Ta (space group Im-3m) was studied in r²SCAN, where its volume equals 18 Å³ per atom. Experimentally, it has a volume of 18.06 Å³/atom (diffraction).
CrB-type ScSi (space group Cmcm) was studied in r²SCAN+D4, where its volume equals 18 Å³ per atom.
Within r²SCAN, Heusler Ru2HfSn (space group Fm-3m) is found to have a volume of 16 Å³ per atom.
pyrochlore Yb2Ti2O7 was studied in GGA-PBEsol, where its volume equals 11 Å³ per atom. Experiment gives Yb2Ti2O7 (Fd-3m) a volume of 11.68 Å³/atom (diffraction).
Within r²SCAN0, trigonal TlAgSe2 (space group P-31m) (remark: it relaxed far from the starting structure) is found to have a volume of 33 Å³ per atom. When it is measured, the volume is 28.01 Å³/atom (diffraction).
Within LAK, black orthorhombic CsPbI3 is found to have a volume of 50 Å³ per atom. When CsPbI3 (Pnma) is measured, the volume is 44.51 Å³/atom (295 K, diffraction).
Within HSE06+D3, Cr2AlC MAX phase (space group P63/mmc) is found to have a volume of 11 Å³ per atom.
Within MS2, L10 MnPt is found to have a volume of 14 Å³ per atom. Measurements on MnPt (P4/mmm) find a volume of 14.66 Å³/atom (diffraction).
Within HSE, tetragonal scheelite BiVO4 is found to have a volume of 13 Å³ per atom. Experiment gives BiVO4 (Pbcn) a volume of 13.51 Å³/atom (diffraction).
wulfenite (PbMoO4) was studied in r²SCAN, where its volume equals 15 Å³ per atom. When PbMoO4 (I41/a) is measured, the volume is 14.90 Å³/atom (diffraction).
α-InCl was studied in vdW-DF3-opt2, where its volume equals 29 Å³ per atom. Measurements on it find a volume of 29.56 Å³/atom (diffraction).
hexagonal close-packed Tm was studied in r²SCAN, at 300 K with vibrations, where its volume equals 31 Å³ per atom. In the lab, it shows a volume of 30.27 Å³/atom (diffraction).
monoclinic Cs2SnP2Se6 (space group P21/c) was studied in r²SCAN, where its volume equals 35 Å³ per atom. When it is measured, the volume is 32.97 Å³/atom (293 K, diffraction).
Within GGA-PBEsol, pseudobrookite-type MgTi2O5 is found to have a volume of 11 Å³ per atom. When MgTi2O5 (Cmcm) is measured, the volume is 11.37 Å³/atom (diffraction).
Within vdW-DF-cx, CaTiSiO5 (space group C2/c) is found to have a volume of 11 Å³ per atom. When it is measured, the volume is 11.43 Å³/atom (diffraction).
Within revPBE, fcc Pb is found to have a volume of 33 Å³ per atom. Experiment gives it a volume of 30.33 Å³/atom (diffraction).
Within BEEF-vdW, orthorhombic CrSb2 (space group Pnnm) is found to have a volume of 24 Å³ per atom. Experiment gives it a volume of 22.59 Å³/atom (diffraction).
LaAgSb2 (space group P4/nmm) was studied in vdW-DF3-opt2, where its volume equals 26 Å³ per atom.
tetragonal CuFeSe2 (space group P-42m) was studied in GGA-PBEsol, where its volume equals 20 Å³ per atom. Experiment gives CuFeSe2 (P-42c) a volume of 21.12 Å³/atom (diffraction).
γ-CuBr was studied in r²SCAN, at 300 K with vibrations, where its volume equals 23 Å³ per atom. When it is measured, the volume is 23.09 Å³/atom (diffraction).
orthorhombic Ba3Gd2P4S16 (space group Pbcn) was studied in r²SCAN+D4, where its volume equals 25 Å³ per atom. Measurements on it find a volume of 24.87 Å³/atom (293 K, diffraction).
KTP-type TlTiO(PO4) was studied in HSE06+D3 (remark: D3 may have made this false), where its volume equals 14 Å³ per atom. Measurements on TlTiO(PO4) (Pna21) find a volume of 13.72 Å³/atom (293 K, diffraction).
Within SCAN, tetragonal RhGa3 (space group P42/mnm) is found to have a volume of 17 Å³ per atom. Experiment gives RhGa3 (Cmc21) a volume of 15.56 Å³/atom (diffraction).
MnP-type RhGe was studied in HSE, where its volume equals 15 Å³ per atom. In experiments on it, the volume is 15.01 Å³/atom (diffraction).
monoclinic Ti3O5(OH)2 (space group C2/m) was studied in PBE+D3, where its volume equals 12 Å³ per atom. Measurements on it find a volume of 11.31 Å³/atom (300 K, diffraction).
Within MACE-MPA-0 (a learned potential that was trained on PBE), at its own relaxed structure and not DFT's, epsilon-FeSi (space group P213) is found to have a volume of 11 Å³ per atom.
Within BLYP, orthorhombic CeRhAs (space group Pnma) is found to have a volume of 22 Å³ per atom. Measurements on it find a volume of 19.92 Å³/atom (diffraction).
Within r²SCAN+rVV10, γ′-Fe4N is found to have a volume of 11 Å³ per atom. Experiment gives Fe4N (P-43m) a volume of 10.89 Å³/atom (diffraction).
orthorhombic CdSb (space group Pbca) was studied in vdW-DF3-opt2, where its volume equals 29 Å³ per atom. Measurements on CdSb (Pbca) find a volume of 28.46 Å³/atom (diffraction).
Within revPBE, orthorhombic Ba3Er2P4S16 (space group Pbcn) is found to have a volume of 27 Å³ per atom. Measurements on it find a volume of 24.56 Å³/atom (293 K, diffraction).
L12 FeNi3 was studied in r²SCAN, where its volume equals 11 Å³ per atom. Experimentally, it has a volume of 11.14 Å³/atom (diffraction).
Within GGA-PBE, spinel ZnCo2O4 is found to have a volume of 10 Å³ per atom.